Mg2PbSe2Te (Cmc21, No. 36); r²SCAN; atomic volume: 32 A^3/atom
TiCoPtAl (F-43m, No. 216), ε_[001] = +2.4%, uniaxial; EAM (force field); atomic volume: 15 A^3/atom
MnFe6Ge6 (P6/mmm, No. 191), ε_[11-20] = +2%, uniaxial; r²SCAN; atomic volume: 14 A^3/atom
Y2ScAlO6 (R-3, No. 148); SevenNet-l3i5+D3(BJ) (machine-learned potential); atomic volume: 11 A^3/atom
Ge2STe (Pmc21, No. 26); PBEsol; atomic volume: 23 A^3/atom
TaPt3 (Pm-3m, No. 221), +1% (110) biaxial strain; PBEsol; atomic volume: 16 A^3/atom [lab value: unstrained TaPt3 (Pmmn): volume 15.39 Å³/atom (diffraction)]
K4AuCuAsP (Cm, No. 8), at a pressure of 2 GPa; r²SCAN; atomic volume: 26 A^3/atom
CdHg2S2Se (Cmc21, No. 36), at a pressure of 1.5 GPa; PET-MAD-S 1.6 (machine-learned potential); atomic volume: 26 A^3/atom